Simulation summary

At the DFT-PBEsol level, Zr5SnSi2 [I4/mcm] (on the lattice of Ti5SnSi2) shows an electronic density of states near the Fermi level (within about 0.4 eV) of 0.721 states/eV per atom.
According to r2SCAN+D3(BJ), indium bismuthide (InBi) [P-6m2, #187] (uniaxial strain ε = -2% along [0001]) has a volume per atom of 28.8 Å^3/atom. Experimentally, unstrained InBi (P4/nmm) has a volume of 29.88 Å³/atom (diffraction).
According to DFT-PBEsol, barium peroxide (BaO2) [I4_1/amd, #141] (remark: doubtful) has an electronic density of states near the Fermi level (within about 0.2 eV) of 1.604 states/eV per atom.
According to SG4, Ca2ScPt7P3 [I-4m2, #119] has a formation enthalpy of -1.05 eV per atom.
According to WC, InAlS3 [R3c, #161] has a conduction-band effective mass of 0.14 m_0.
At the PET-OMat-S (machine-learned potential) level, Mn2Ni3AlS8 [R-3m, #166] shows a lowest Γ-point phonon frequency excluding acoustic modes (imaginary reported as negative) of 123.5 cm^-1.
According to DFT-r2SCAN, PbPtO3 [Cmcm, #63] has a calculated energy gap of 0.54 eV.
According to SevenNet-0 (machine-learned potential), Al2SSe2 [I4_1md, #109] has a formation enthalpy of -0.91 eV per atom.
According to optB88-vdW, GaInPAs [Ima2] has a calculated energy gap of 0.00 eV.
According to vdW-DF-cx, CaPb2O5 [C2/c, #15] has a conduction-band effective mass of 0.22 m_0.
According to LAK, Sr2Au3AlGe4 [P-4m2, #115] (uniaxial strain ε = -0.8% along [001]) has an electronic density of states near the Fermi level (within about 0.2 eV) of 0.278 states/eV per atom.
At the DFT-r2SCAN level, Ca2AlGaN2 [Pmma, #51] (remark: doubtful) shows an electronic density of states near the Fermi level (within about 0.4 eV) of 0.159 states/eV per atom.
According to WC, BaNiGe2 [R-3m, #166] has an electronic density of states near the Fermi level (within about 0.2 eV) of 0.440 states/eV per atom and a ⟨vF⟩ of 5.145 10⁵ m/s.
At the DFT-HSE06 level, Mg4Au3Sn [R-3m, #166] shows an electronic density of states near the Fermi level (within about 0.2 eV) of 0.241 states/eV per atom.
At the DFT-r2SCAN level, Cu3Au-type Ni3Sn shows an electronic density of states near the Fermi level (within about 0.2 eV) of 0.674 states/eV per atom, a ⟨vF⟩ of 1.518 10⁵ m/s, a Voigt–Reuss–Hill shear modulus of 86.82 GPa, an E_VRH of 225.3 GPa, an elastic tensor component C11 of 268.1 GPa and an elastic tensor component C12 of 144.3 GPa.
According to PET-MAD-S 1.6 (machine-learned potential), In2Ga2N3As [Pm, #6] has a formation enthalpy of -0.04 eV per atom.